Simulation summary

trigonal Nb$_4$Mo$_3$Ru$_2$ in P$\bar{3}$m1, no. 164 was studied in DFT-PBEsol, where its volume equals 15.8 Å^3/atom.
Within rVV10, C4H6N4O3Se2 in P-1 (-1.6% biaxial strain in the (100) plane) is found to have a volume of 11.1 Å^3/atom.
Mg2Zr2Mn in I4/mmm (-3% uniaxial strain along [110]) was studied in CHGNet 0.3.0 (machine-learned potential), where its volume equals 20.4 Å^3/atom.
tetragonal Ti$_2$Co in I4/mcm, no. 140 was studied in DFT-PBEsol, where its volume equals 14.3 Å^3/atom. Experimentally, Ti2Co (Fd-3m) has a volume of 12.70 Å³/atom (diffraction).
Within DFT (LDA), rhombohedral TiNBr in R$\bar{3}$m, no. 166 (-0.75% equibiaxial strain in (0001)) is found to have a volume of 15.3 Å^3/atom. When unstrained TiNBr (Pmmn) is measured, the volume is 18.26 Å³/atom (diffraction).
cubic ScAgLiAl in F$\bar{4}$3m, no. 216 was studied in DFT-PBEsol, where its volume equals 16.5 Å^3/atom.
cubic MgCoIrSn in F$\bar{4}$3m, no. 216 was studied in MACE-MPA-0 (machine-learned potential), where its volume equals 15.4 Å^3/atom.
Within PET-OMat-S+D3(BJ) (machine-learned potential), Bi2SbTe3 in P-3m1 is found to have a volume of 33.0 Å^3/atom.
Within SOGGA, orthorhombic ZrGe in Pnma, no. 62 is found to have a volume of 18.2 Å^3/atom.
Within DFT-PBEsol, monoclinic TaW$_2$Ti$_4$Nb$_2$ in C2/m, no. 12 is found to have a volume of 16.5 Å^3/atom.
GeSb2Te4 in R-3m was studied in PET-OMat-S (machine-learned potential), where its volume equals 30.0 Å^3/atom.
trigonal Sr$_6$IrO in P$\bar{3}$1m, no. 162 (uniaxial strain ε = +1.6% along [0001]) was studied in HISS, where its volume equals 41.0 Å^3/atom.
cubic MgLa$_3$O in Pm$\bar{3}$m, no. 221 (uniaxial strain ε = -1% along [001]) was studied in DFT-PBEsol, where its volume equals 25.6 Å^3/atom.
monoclinic CsAgS$_3$ in C2/c, no. 15 (+2% equibiaxial strain in (001)) was studied in DFT-r2SCAN, where its volume equals 29.2 Å^3/atom.
Within PET-MAD-S 1.6 (machine-learned potential), orthorhombic Hf$_3$Co$_6$B$_3$Si$_2$Ge in Fmm2, no. 42 (-1.5% equibiaxial strain in (001)) is found to have a volume of 11.5 Å^3/atom.
Within DFT-PBEsol, tetragonal Y$_4$Sc$_3$ in I4/mmm, no. 139 is found to have a volume of 27.6 Å^3/atom.